Crystal, Symmetry, Case, Theory, Remark, Highest Γ-point phonon frequency [cm⁻¹], measured
Nb₂PdS₄Se₂, "C2/m, no. 12", uniaxially strained by -0.5% along [010], rVV10, without LO-TO splitting, 358, -
Cd₅SSe₄, "I4̄m2, no. 119", -, DFT (PBEsol), without LO-TO splitting, 259, -
cinnabar (mercury sulfide), "P3₂21, no. 154", [0001]–[11̄00] shear strain: +1.5%, r2SCAN+D3(BJ), without LO-TO splitting, 344, "unstrained HgS (cinnabar, P3121): highest zone-centre phonon = 347.6 cm⁻¹ (powder, Raman spectroscopy)"
Ga₄NP₂Sb, "P3m1, no. 156", uniaxially strained by -2% along [11̄00], MACE-MPA-0 (machine-learned potential), without LO-TO splitting, 480, -
Cd₂Mg₂Cs₄As₃P, "Fmm2, no. 42", -, PET-MAD-S 1.6 (machine-learned potential), without LO-TO splitting, 264, -
AlGaN₂, "P4/mmm, no. 123", pressure: 12 GPa, hybrid DFT (HSE06), without LO-TO splitting, 720, -
Sr3In4, Immm, -, DFT (PBEsol), doubtful: it relaxed to a cell whose proportions differ from the given one's by over 8%; without LO-TO splitting, 155, -
PtCaN, "P4₂/mmc, no. 131", -, hybrid DFT (HSE06), without LO-TO splitting, 894, -
RuLuNaH₆, "F4̄3m, no. 216", -, DFT (PBEsol), without LO-TO splitting, 1867, -
MgPbSSe, "P4̄m2, no. 115", -, DFT (PBEsol), without LO-TO splitting, 309, -
fluorine (F), "I4/m, no. 87", -, HSE06+D3(BJ), without LO-TO splitting, 1099, -
Mo₄Ta, "R3̄m, no. 166", -, hybrid DFT (HSE06), without LO-TO splitting, 257, -
Al₃GaP₃As, "Pm, no. 6", -, DFT (PBEsol), without LO-TO splitting, 430, -
sulfur dioxide (SO₂), "Fdd2, no. 43", -, SOGGA, without LO-TO splitting, 1241, SO2 (Aea2): highest zone-centre phonon = 1322 cm⁻¹ (infrared absorption)
Bi₂Ca₄O, "I4/mmm, no. 139", [100]–[001] shear strain: +4.5%, DFT (r2SCAN), without LO-TO splitting, 316, -
PtNaRbF₆, "P312, no. 149", -, SevenNet-0 (machine-learned potential), without LO-TO splitting, 557, -
Al₂GaScN₄, "Cmmm, no. 65", pressure: 12 GPa, DFT (r2SCAN), without LO-TO splitting, 806, -
AuCa₂Sb, "P4/mmm, no. 123", -, PET-OMat-S (machine-learned potential), without LO-TO splitting, 196, -
HfCs₂Cl₄Br₂, "C2/m, no. 12", -, DFT (PBEsol), without LO-TO splitting, 304, -
Zn₃Hg₂SSe₄, "R3m, no. 160", -, DFT (r2SCAN), without LO-TO splitting, 311, -
Rb2CdO2, Ibam, on the lattice of Rb2ZnO2, DFT (PBEsol), without LO-TO splitting, 482, -
NiB4, R-3m, -, hybrid DFT (HSE06), without LO-TO splitting, 986, -
thallium hexafluorophosphate (TlPF₆), "R3̄m, no. 166", (0001) in-plane biaxial strain of +1.6%, DFT (PBEsol), without LO-TO splitting, 781, -
AsSBr, P21/m, -, HSE06+D3, without LO-TO splitting, 382, -